Calculated properties

PET-MAD-S 1.6 (machine-learned potential) run on MgAg₆Al (No. 123) finished: elastic modulus C44 = 39.41 GPa, Hill-averaged Poisson ratio = 0.366, longitudinal sound velocity vl (polycrystalline) = 3.589 km s⁻¹, transverse sound velocity vt of the polycrystalline aggregate = 1.649 km s⁻¹, elastic-constant Debye temperature TD = 214.4 K
HSE06 hybrid DFT run on Sr2HgO2Cl2 (C2/m), +0.5% biaxial strain in the (001) plane finished: calculated min. direct gap = 5.339 eV
PET-OMAD-S (machine-learned potential) run on Ag₂PdSn (No. 123) finished: bulk modulus B = 115 GPa
MACE-MPA-0 (machine-learned potential) run on BaCaTiSnO₆ (No. 216) (remark: doubtful: the cell and its end members may not have kept one structure) finished: energy relative to the composition-weighted average of Ba₂TiSnO₆ and Ca₂TiSnO₆ in their Fm-3m forms = 11.01 meV per atom
DFT (PBEsol) run on Zn₃Ga (No. 139) finished: formation energy per atom = 0.0 eV per atom
DFT (PBEsol) run on FeIr₇ (No. 225) (remark: not the ground state) finished: bulk modulus B = 338 GPa
DFT-LDA run on LaTi₂GaC (No. 123) finished: magnetic moment = 0.0 μB per atom
HSE06 hybrid DFT run on SrAl₂O₄ (No. 5), +1.5% biaxial strain in the (010) plane finished: calculated band gap Eg = 5.8 eV [measured: unstrained SrAl2O4 (P21): band gap = 6.5 eV]
HSE06+D3(BJ) run on Zr₂SnS₅Te (No. 1) finished: calculated min. direct gap = 1.407 eV
r2SCAN+D3(BJ)-ATM run on Nb₅Mo₃ (No. 123) finished: DOS within ~0.2 eV of EF = 0.747 states/eV per atom
HSE06+D3 run on CuC2NH2I (P-1) finished: density ρ = 3.550 g cm⁻³, average distance from each atom to its closest neighbor = 1.480 angstrom, lattice constant a = 4.159 angstrom, cell parameter along the b axis = 7.161 angstrom, unit-cell parameter c = 8.060 angstrom, mean separation ⟨d⟩ between iodine and its 3 closest neighbors = 2.640 angstrom [measured: a = 4.148, b = 7.078, c = 8.049 Å (single crystal, single-crystal X-ray diffraction, on the paper's own axes)]
DFT (PBEsol) run on CsRbCd₂P₂ (No. 99) finished: highest zone-center phonon frequency of the computed cell = 247.1 1/cm
r2SCAN+D3(BJ) run on BaSrHf3Se8 (Cm) (remark: doubtful) finished: electron effective mass = 0.60 m₀
r2SCAN meta-GGA run on Cs₂ZnCl₂F₃ (No. 65) finished: formation energy per atom = -2.2 eV per atom
HSE06 hybrid DFT run on RhAl₄ (No. 166) (remark: without LO-TO splitting) finished: highest optical phonon frequency at Γ = 373 1/cm
DFT (PBEsol) run on K₂Ca₂PAs (No. 99) finished: static εr = 16
PET-MAD-S 1.6 (machine-learned potential) run on Hg₄S₃Te (No. 38) finished: lowest zone-centre optic mode frequency (negative when imaginary) = 15.97 1/cm
WC+SOC run on Hf3ZrN (Pm-3m) finished: calculated band gap Eg = 0.0 eV
DFT (PBEsol) run on B2 CoAl, +3% shear strain between [001] and [110] (remark: without LO-TO splitting) finished: highest optical phonon frequency at Γ = 365 1/cm
r2SCAN meta-GGA run on K3ZnF6 (P-1), +3% biaxial strain in the (001) plane, other dimensions held finished: elastic strain energy = 6.867 meV per atom, average of the two in-plane principal stresses (tension taken as positive) = 2.043 GPa
rVV10 run on PbClBr (No. 156) finished: highest zone-center phonon frequency of the computed cell = 161.3 1/cm
DFT (PBEsol) run on Mn₅Ga (No. 65) finished: lowest zone-centre optic mode frequency (negative when imaginary) = 180.5 1/cm
DFT (PBEsol) run on InGa2BSb3P (Cm), +2% biaxial strain in the (010) plane finished: volume = 25 Å³ per atom
r2SCAN meta-GGA run on InGa₃S₂Te₄ (No. 1) finished: density ρ = 4.881 g cm⁻³, average distance from each atom to its closest neighbor = 2.419 angstrom, lattice constant a = 7.089 angstrom, cell parameter along the b axis = 7.110 angstrom, unit-cell parameter c = 8.044 angstrom, avg. NN distance (In) = 2.423 angstrom
DFT (PBEsol) run on Ta₂Ni₂Sn (No. 65) finished: elastic-constant Debye temperature TD = 324.3 K
DFT (PBEsol) run on Rb2Pt (Fm-3m) (remark: doubtful) finished: harmonic mean of the directional hole effective masses = 5.139 m₀
HSE06 hybrid DFT run on HfZr3 (Pmm2) finished: calculated band gap Eg = 0.0 eV
r2SCAN meta-GGA run on YCo2Si2 (I4/mmm) finished: volume = 14 Å³ per atom
PET-OMAD-S+D3(BJ) (machine-learned potential) run on GaAlSeS (P3m1), -2% biaxial strain in the (0001) plane finished: elastic strain energy = 7.025 meV per atom, average of the two in-plane principal stresses (tension taken as positive) = -2.711 GPa
r2SCAN meta-GGA run on Ga₃SbN₃As (No. 156), on the lattice of Ga3AlN3As finished: DOS within ~0.2 eV of EF = 0.116 states/eV per atom
MACE-MPA-0 (machine-learned potential) run on W₅Ti₃ (No. 6) finished: volume = 16 Å³ per atom
HSEsol run on HfZr₃C₄ (No. 139) finished: volume = 13 Å³ per atom